Computed values

A freestanding sheet of TlGaSeTe [No. 156] (layer number N = 1) was studied in r2SCAN+rVV10 (remark: doubtful), where its IP equals 5.34 eV. The (100) surface of TaMoC2 [Imm2] (7.4 Å film) was studied in r2SCAN, where its calculated band gap equals 0.00 eV. the Si-I (111) surface (H-terminated 9.5 Å slab) was studied in PBE, where its γ (relative to bulk and molecular H$_2$) equals 0.115 J m⁻². Within PBEsol, ScInGa$_2$Al$_2$N$_6$ [No. 8] is found to have a cell volume per atom of 12.2 Å^3/atom. Within r2SCAN, a neutral Si interstitial in ZrSi2N4 [Pm] (28-atom cell, from the pure elements) (remark: doubtful: it includes the strain energy of another functional's geometry) is found to have a ΔE$_f$ of 0.38 eV. Zn2Cd2Se2STe [Pmm2] was studied in PBE, where its energy of mixing ΔE$_{mix}$ (reference states: Cd$_4$Se$_2$STe and Zn$_4$Se$_2$STe, both in space group Pmm2) equals 16.93 meV atom⁻¹. Ni replacing Cr in VCr [No. 221] (site fraction 1/16) was studied in PBEsol, where its average DOS within approximately ±0.4 eV of the Fermi level equals 0.852 states/eV per atom. Within revPBE, AlSb [No. 216] is found to have a maximum phonon frequency at Γ (simulation cell) of 328.1 cm⁻¹. the W$_3$Ge$_2$Si$_4$ (100) surface [No. 12] (thickness t = 17.9 Å) was studied in r2SCAN+SOC, where its work function Φ equals 4.72 eV. A freestanding sheet of HfPtS$_4$ [No. 10] (thickness of 3 layers) was studied in HSE06 (remark: doubtful: the cells may differ in a second way, such as a distortion that only some of them made, so their differences needn't come from the stated change), where its IP equals 6.49 eV. Within PBEsol, NaLiTaNbO$_6$ [No. 146] is found to have an electron effective mass of 1.03 mₑ. In experiments on MgZn3O4 (alloy, P63mc), the band gap is 3.83 eV (film, optical absorption). The (010) surface of MgZn3O4 [Amm2] (11.9 Å film) was studied in PBE+D3(BJ) (remark: doubtful: the gap is so narrow that the bands may be crossed or inverted), where its calculated direct band gap equals 0.091 eV. Within rVV10, Al6P2NAs3 [P31m] is found to have a cell volume per atom of 20.2 Å^3/atom. Within PBE, a neutral Te vacancy (next to 1 Sn and 2 Zr) in a sheet of ZrSnTe$_4$ (36-site supercell) is found to have a vertical height h between the lowest and highest atoms of 4.045 Å, a mean radial shift ⟨Δr⟩ of the defect's first neighbours (negative if inward) of 0.620 Å and a maximum host-atom displacement of 0.698 Å. The (001) surface of MgTa2O6 [P42/mnm] (9.2 Å film) was studied in PBE, where its conduction band minimum below the vacuum level equals 4.97 eV. Within PBE, a neutral N vacancy in GaN [No. 186] (36-atom supercell at +3.6% (0001) epitaxial strain) is found to have a mean radial shift ⟨Δr⟩ of the defect's first neighbours (negative if inward) of -0.013 Å and a maximum host-atom displacement of 0.143 Å.